With r2SCANh, we obtain for NbO3Rb in R3m, no. 160 a calculated energy gap of 3.80 eV.
Calculations on Ca2O7V2 in P-1, no. 2 (+3% uniaxial strain along [010], other dimensions held) with rev-vdW-DF2 yield a calculated energy gap of 2.77 eV. As measured, unstrained Ca2O7V2 (P-1) has a band gap of 2.67 eV (powder, UV-visible absorption edge).
With DFT-LDA, we obtain for Sb4Se3 in R-3m, no. 166 (-1% uniaxial strain along [1-100]) an atomic volume of 26.5 A^3/atom.
Calculations on plattnerite (O2Pb) (+0.5% biaxial strain in the (110) plane) with r2SCAN meta-GGA (remark: without LO-TO splitting) yield a top zone-centre optical mode of 631 cm⁻¹. When unstrained O2Pb (P42/mnm) is measured, the highest zone-centre phonon is 653 cm⁻¹ (Raman).